We ran PBEsol on Sn3Sb2Se6 (P-31m) and found that its C33 is 87.07 GPa, its C44 is 27.56 GPa, its Voigt-Reuss-Hill Poisson ratio ν_VRH is 0.309, its longitudinal wave velocity of the polycrystalline aggregate is 3.396 km s⁻¹, its isotropic aggregate VS is 1.785 km s⁻¹ and its θD from elastic constants is 196.0 K.
We ran LDA on In2B3P4As (R3m) and found that its E_f is -0.08 eV atom⁻¹.
When AlSnO3 (P-31m) is calculated with PBEsol, the E_f is -2.23 eV atom⁻¹.
Experimentally, unstrained TeO2 (P41212) has a volume of 14.70 Å³/atom (diffraction). We ran r2SCAN+rVV10 on TeO2 (Fdd2) (+1% biaxial strain in the (001) plane) and found that its volume is 15.5 A^3/atom.
We ran HSE06 on NaLi3B2F10 (C2/m) (+0.5% (001) biaxial strain) and found that its computed minimum direct energy gap is 9.604 eV, its total energy per atom referenced to zero strain is 0.156 meV per atom and its mean biaxial stress (tension positive) is 0.437 GPa.
We ran PET-OMat-S (machine-learned potential) on B2Al4N5P (P3m1) and found that its E_f is -0.76 eV atom⁻¹.
When In4GaP2Sb3 (R3m) (-1% (0001) biaxial strain) is calculated with r²SCAN, the (0001) out-of-plane strain is 0.558 %.
We ran PET-OMAD-S (machine-learned potential) on Cd2SnSiAs4 (I-4) and found that its lowest optical-branch frequency at the BZ center (negative for an imaginary mode) is 40.83 cm⁻¹.
When V3W2 (R-3m) is calculated with PBEsol, the volume is 14.0 A^3/atom.
We ran WC on InHCl (I4/mmm) and found that its computed energy band gap is 2.55 eV.
We ran r2SCAN+rVV10 on SnBi2Se2Te2 (R3m) (-1.6% (0001) biaxial strain) and found that its total energy per atom referenced to zero strain is 3.706 meV per atom and its mean biaxial stress (tension positive) is -1.194 GPa.
When Sc2InGaN4 (Pm) is calculated with AM05 (remark: doubtful: it includes the strain energy of another functional's geometry), the E_f is -0.91 eV atom⁻¹.